Calculated properties

DFT-LDA predicts that an Au dopant on a Zr site (AuZr) (6-fold site) in AlZr3C2 MAX phase (P6_3/mmc) (1 in 24) has an electronic density of states near the Fermi level (within about 0.4 eV) of 0.372 states/eV per atom.

DD-RSH-CAM gives a Se dopant on an Ag site (SeAg) in orthorhombic AgCNS (1 in 8) a theoretical largest energy gap near the Fermi level of 2.767 eV, a theoretical ε(lowest unoccupied) − ε(highest occupied) of 1.802 eV and a net spin magnetization integrated over the cell of 1 μ_B. In the lab, AgCNS (C2/c) shows a band gap of 3.4 eV (powder, nanostructure, diffuse reflectance).

r²SCAN predicts that RhNiCu2 (C2/m) has a lowest Γ-point phonon frequency excluding acoustic modes (imaginary reported as negative) of 114.8 1/cm.

HSE predicts that a (100)-oriented NiFeZrSi2 surface (I-4m2) (5.6 Å film) has a theoretical Eg of 0.00 eV.

DFT-LDA gives a Tl dopant on a K site (TlK) in ScLiK2Cl6 (I4/m) (1 in 10) (remark: doubtful: it includes the strain energy of another functional's geometry) a substitution energy E_sub of 2.27 eV.

r²SCAN gives a neutral missing Ca atom (VCa) (11-fold site) in AlGa2Ca4 (R-3m) (28-atom cell) an electronic density of states near the Fermi level (within about 0.4 eV) of 0.634 states/eV per atom.

r²SCAN predicts that V2Pd (P4/nmm) has an electronic density of states near the Fermi level (within about 0.2 eV) of 0.871 states/eV per atom.

HSE predicts that a (10-10)-oriented Ir3VCa2 surface (P6_3/mmc) (14.2 Å film) has an electron work function of 3.10 eV.

GGA-PBEsol predicts that Sn2Rh6Ti3Ge (Immm) has a formation energy from the elements of -0.79 eV per atom.

mBEEF predicts that the (100) surface of Rb2MgCl2I2 (I4/mmm) (7.6 Å film) (remark: doubtful: it includes the strain energy of another functional's geometry) has a specific surface energy of 0.21 J m-2.

r2SCAN+rVV10 gives the (110) surface of Y2FeIrGa4 (Amm2) (8.9 Å film) (remark: not the ground state) an electronic density of states near the Fermi level (within about 0.2 eV) of 0.561 states/eV per atom, an electron spin polarization in an energy window around EF of -13.16 % and a largest on-site spin moment of 2.920 μ_B.

HISS gives Ag2PdF6 (P-31m) a theoretical largest energy gap near the Fermi level of 2.760 eV and a theoretical ε(lowest unoccupied) − ε(highest occupied) of 2.760 eV.

r2SCAN+D4 predicts that Cd12Be3As2Se13 (I-4) (far pair) has a defect–defect interaction energy (negative if attractive) of -0.119 eV.

GGA-PBEsol predicts that a neutral P vacancy in SrLaPSe (R3m) (28-atom cell, from the pure elements) (remark: doubtful) has a ΔEf of 3.12 eV.

TPSS gives Sn5Ge7 (P2) an electronic density of states near the Fermi level (within about 0.4 eV) of 0.085 states/eV per atom.

r²SCAN gives a neutral missing Sc atom (VSc) (8-fold site) in AgPdPt2Sc4 (R-3m) (32-atom cell) an electronic density of states near the Fermi level (within about 0.4 eV) of 0.603 states/eV per atom.